Calculated properties

Compound	Space group	System	Method	Remark	Result	measured
AuInSSe	No. 99	-	r²SCAN	-	density of states within about 0.2 eV of the Fermi level 0.211 states/eV per atom	-
Au3Cu2	No. 166	-	vdW-DF3-opt1	-	density of states within about 0.2 eV of the Fermi level 0.295 states/eV per atom	-
Ni3Ga	I4/mmm	-	rVV10	-	density of states within about 0.2 eV of the Fermi level 1.286 states/eV per atom; mean Fermi velocity 1.876 10⁵ m/s	-
CdNa6Sn2	No. 12	-	GGA-PBEsol	-	volume 28.4 Å³ per atom	-
BiO3Sc	No. 9	-	GGA-PBEsol	-	lattice constant a 9.835 Å; lattice constant b 5.783 Å; lattice constant c 10.02 Å; density 7.422 g/cm³; mean distance to the nearest neighbour 2.107 Å; β of the conventional cell 108.5 °	-
CdLi4N2	No. 12	(0001)-plane biaxial strain: -1.2%	DFT-LDA	-	volume 10.4 Å³ per atom	-
ZrTe3	P4/mmm	-	MACE-MPA-0 (machine-learned potential)	-	lowest optical phonon at the zone centre (negative if imaginary) -42.01 cm⁻¹	-
Hf2SSe5V	No. 8	-	rev-vdW-DF2	-	energy of formation -1.15 eV per atom	-
C16H10ZnN4O2	No. 2	1 GPa	HSE06+D3(BJ)	doubtful: the cell isn't fully relaxed	calculated smallest direct gap 3.367 eV; hole mass (harmonic mean over directions) 1.982 m_e	-
CuGe2SSe2	No. 44	-	MACE-MPA-0 (machine-learned potential)	-	lowest optical phonon at the zone centre (negative if imaginary) -112.7 cm⁻¹	-
Cu2O	Pn-3m	+2.25% shear strain between [110] and [001]	DD-r2SCANH	-	calculated smallest direct gap 1.774 eV	unstrained Cu2O (Pn-3m): band gap = 2.1 eV (298 K)
PbTe2Zn	No. 123	-	MACE-MPA-0 (machine-learned potential)	-	bulk modulus 40 GPa	-
Br7SrTa	No. 11	-	r²SCAN	-	mean distance from the Br site to its first shell of neighbours 2.583 Å	-
AlInPSb	No. 11	-	SG4	doubtful: it includes the strain energy of another functional's geometry	energy of formation -0.09 eV per atom	-
AuPd4	No. 71	-	EAM (force field)	-	volume 15.2 Å³ per atom	-
Bi3CaFe3O12Ti	No. 146	lattice parameters set to SrBi3Fe3TiO12 values	HSE	-	largest spin moment on one atom 4.150 μB	-
Cu3Au-type InPt3	-	+1.6% [110] uniaxial strain	HSE	-	calculated band gap 0.00 eV	unstrained InPt3 (Cu3Au type, Pm-3m): band gap = 0 eV (a metal, no gap)
ZnSe (zinc monoselenide)	No. 194	-	GGA-PBEsol	-	elastic constant C13 58.17 GPa; elastic constant C33 141.9 GPa; elastic constant C44 3.42 GPa; Poisson's ratio (Hill average) 0.432	ZnSe (F-43m): Poisson's ratio = 0.29
PtSe2Te2Zr	No. 164	-	r2SCAN+D3(BJ)	-	volume 26.2 Å³ per atom	-
Au3In2Pd3	No. 47	-	r²SCAN	-	energy of formation -0.39 eV per atom	-
ZrCu2Si	P63/mmc	-	GGA-PBEsol	-	reflectance at 589 nm 57.77 %; refractive index at 589 nm 4.139; extinction coefficient at 589 nm 3.576; refractive index at 193 nm 1.640; extinction coefficient at 193 nm 2.475	-
VTe2 (vanadium(IV) telluride)	No. 186	(0001)-plane biaxial strain: +0.75%	rev-vdW-DF2	-	strain normal to the (0001) plane -0.852 %	-
O3SZn4	No. 121	-	SG4	-	volume 13.4 Å³ per atom	-
NiMo5	Cmmm	-	HISS	-	volume 14.7 Å³ per atom	-
FeIr12Mn3	No. 229	-	GGA-PBEsol	-	volume 13.4 Å³ per atom	-
H8SiSr2	No. 12	-	HSE	-	calculated band gap 3.77 eV	-
Pd2CuAuZn	Cmcm	-	HSE12s	-	calculated band gap 0.00 eV	-
ordered YAs0.5Sb0.5	No. 123	-	HSE	-	density of states within about 0.2 eV of the Fermi level 0.065 states/eV per atom	-
Cl2GeO2Sn	No. 99	-	rev-vdW-DF2	-	volume 16.8 Å³ per atom	-
CuMoNi2	No. 123	-	PET-OMat-S (machine-learned potential)	-	shear modulus (Hill average) 79.48 GPa; Young's modulus (Hill average) 208.9 GPa; elastic constant C11 317.1 GPa; elastic constant C12 100.9 GPa; elastic constant C13 156.5 GPa; elastic constant C33 231.1 GPa	-
powellite (calcium molybdenum oxide)	-	(100)-plane biaxial strain: +0.8%	r²SCAN	-	volume 13.1 Å³ per atom	unstrained CaMoO4 (I41/a): volume = 12.98 Å³/atom (diffraction)
Ba2LaO6Ta	No. 14	[001], [010] shear strain component = +6.75%	r²SCAN	doubtful	hole mass (harmonic mean over directions) 2.030 m_e	-